TaPO5 (C2/c)
functional: MACE-MPA-0 (machine-learned potential)
volume per atom: 13.5 Å^3/atom
experiment: TaPO5 (P21/c): volume 14.08 Å³/atom (diffraction)

D03 Fe3Ga
functional: DFT (PBEsol)
ΔHf: -0.13 eV/atom

Sb2Se2Te (R3m), 2D slab, 3 layers
functional: HSE06@PBE
remark: doubtful
IP: 5.44 eV

InGaAlAs3 (Pm)
functional: DFT (PBEsol)
lattice constant a: 7.114 angstrom
lattice parameter b: 4.109 angstrom
length of lattice vector c: 10.05 angstrom

Al2B4P5N (C222)
functional: r2SCAN+rVV10
remark: doubtful: it includes the strain energy of another functional's geometry
ΔHf: -0.21 eV/atom

Sb4Se3Te3 (P-1)
functional: PBE+D3(BJ)
computed largest eigenvalue gap in the neighborhood of the Fermi level: 0.364 eV
computed energy gap between occupied and unoccupied states: 0.364 eV
experiment: Sb2Se1.5Te1.5 (alloy): optical gap 0.09 eV (optical properties)

GaAlN2 (gallium aluminum nitride) (P4/mmm)
functional: DFT (PBEsol)
lattice constant a: 2.928 angstrom
length of lattice vector c: 4.145 angstrom
crystallographic density Dx: 5.826 g/cm3
average nearest-neighbour interatomic distance: 2.071 angstrom
shortest interatomic contact: 2.071 angstrom

Si4C3Ge (I-42m), N-for-C substitution (site 1 of 2), 1 in 12
functional: PET-OMat-S (machine-learned potential)
energy of substitution: -0.44 eV

MgCd4Se5 (magnesium cadmium selenide) (R3m), (11-20) face, 8.7 Å film
functional: r2SCAN+D3(BJ)
electron affinity (EA): 4.17 eV

ZnCd2Mn3Te6 (zinc cadmium manganese telluride) (P312)
functional: DFT-LDA
remark: not the ground state; doubtful: it includes the strain energy of another functional's geometry
ΔHf: 0.14 eV/atom

Mg3NP(100) slab (Pnma), 8.9 Å film
functional: DFT-LDA
electron affinity (EA): 2.20 eV

Ti2SiGe (C2/m), Sb substituting for Si, 1 in 7
functional: DFT (PBEsol)
energy of substitution: 0.57 eV